First-principles data

germanium(II) telluride (P6_3mc) was studied in rev-vdW-DF2, where its calculated smallest direct gap equals 0.974 eV.
Within PBEsol, SiGe3O8 (C2) (+3% [100] uniaxial strain) is found to have a calculated smallest direct gap of 3.719 eV.
Within PBEsol+D3, Sr6GaN5 (P6_3/mcm) is found to have a calculated smallest direct gap of 0.536 eV.
Within HSE06@PBE, h-boron nitride (P6_3/mmc) (-1% (0001) biaxial strain) is found to have a calculated smallest direct gap of 4.944 eV. As measured, BN (hexagonal (layered), P63/mmc) has a smallest direct gap of 6.42 eV (film, 300 K, photocurrent excitation spectroscopy).
Within PBE, wurtzite ZnS (P63mc) is found to have a calculated smallest direct gap of 2.076 eV. Measurements on it find a band gap of 3.91 eV (2H, 2 K, gap at Gamma).
In3AlN4 (Pm) was studied in HSE06@PBE, where its calculated smallest direct gap equals 1.202 eV.
GeBi2SeTe3 (Imm2) was studied in PBE0, where its calculated smallest direct gap equals 0.579 eV.
CsCaI2Br (Pmmm) (+1% biaxial strain in the (001) plane) was studied in PBEsol, where its calculated smallest direct gap equals 3.494 eV.
Within WC, Cs2ZrBr3I3 (R3m) is found to have a calculated smallest direct gap of 1.984 eV.
In3Ga4P7 (R3m) was studied in PBE, where its calculated smallest direct gap equals 0.781 eV.
zinc aluminum selenide (Fd-3m) (fixed ZnMn2Se4 cell) was studied in PBE, where its calculated smallest direct gap equals 1.772 eV. As measured, ZnAl2Se4 (I-4) has a band gap of 3.52 eV (at 13 K, by optical spectroscopy, on a single crystal).
Within B3PW91, SiGe (P3m1) (+2.4% (0001) biaxial strain) is found to have a calculated smallest direct gap of 1.353 eV.
Within vdW-DF-C09, NaBH8O7 (P-1) (+2% biaxial strain in the (001) plane, other dimensions held) is found to have a calculated smallest direct gap of 3.826 eV.
Ba2HfZrO6 (Fm-3m) was studied in PBE0, where its calculated smallest direct gap equals 5.644 eV.
Within RPBE, MgSnPbBr6 (P312) (at 6 GPa) is found to have a calculated smallest direct gap of 1.807 eV.
cadmium(II) telluride (+2.4% [110] uniaxial strain) was studied in r2SCAN, where its calculated smallest direct gap equals 1.073 eV. Measurements on unstrained CdTe (zincblende, F-43m) find a band gap of 1.56 eV (300 K).
Within GW (G₀W₀@PBE), LiAgTaNbO6 (C2) is found to have a calculated smallest direct gap of 4.369 eV.
Cs6ZnSnSe6 (Cm) was studied in PBEsol, where its calculated smallest direct gap equals 1.493 eV.
wurtzite aluminum monophosphide (P6_3mc) was studied in PBEsol, where its calculated smallest direct gap equals 2.313 eV. As measured, AlP (F-43m) has a smallest direct gap of 3.6 eV (298 K, at zone centre).
rocksalt calcium monotelluride (+1% [001] uniaxial strain) was studied in HSE06@PBE, where its calculated smallest direct gap equals 3.558 eV.
Within HSE06@PBE, BaPbZr2O6 (Pmm2) is found to have a calculated smallest direct gap of 4.909 eV.
Pb2CdI6 (P3m1) was studied in GLLB-SC, where its calculated smallest direct gap equals 3.260 eV.
Within PBE, Al5PAs2Sb2 (Imm2) is found to have a calculated smallest direct gap of 0.639 eV.
Within HSE06, lanthanum scandium oxide (P3m1) is found to have a calculated smallest direct gap of 5.418 eV. Experiment gives LaScO3 (Pnma) a band gap of 6.0 eV (onset of optical conductivity).